Calculated properties

PET-MAD-S 1.6 (machine-learned potential) run on TaNb2Mo3 [#38] finished: ΔHf = -0.1 eV per atom
PBEsol+D3(BJ) run on SrMg2As2O8 [#148] finished: ΔHf = -2.2 eV per atom
HSE06+D3(BJ) run on RbTaOIBr3 [#1] finished: theoretical bandgap = 2.2 eV
DFT (LDA) run on MgCd2S2Te [#156], (0001)-plane biaxial strain: +4.5%, cell clamped out of plane finished: E_strained − E_unstrained = 36.69 meV per atom, average of the two in-plane principal stresses (tension taken as positive) = 4.755 GPa
hybrid DFT (HSE06) run on AlHfIr2 [Fm-3m] finished: cell volume per atom = 16 Å³/atom
DFT (r2SCAN) run on TiFe2Ga [Fm-3m] (remark: doubtful) finished: cell volume per atom = 13 Å³/atom [lab value: volume = 12.54 Å³/atom (diffraction)]
DFT (LDA) run on HfZrS4 [C2/m], -4.5% uniaxial strain along [010] finished: theoretical smallest valence-to-conduction band gap at the same k-point = 0.418 eV
mBJ run on Pb2SnSSe2 [#164], (10-10) biaxial strain, ε = -1% finished: theoretical bandgap = 0.4 eV